[DFT (PBEsol)] SrPd2P2 [Fmmm]: Debye temperature from elastic constants = 367.3 K; vs measured: SrPd2P2 (I4/mmm): Debye temperature 302 K (single crystal, calorimetric, relaxation calorimetry)
[DFT (PBEsol)] NiAs-type SnCu [P63/mmc]: Debye temperature from elastic constants = 276.2 K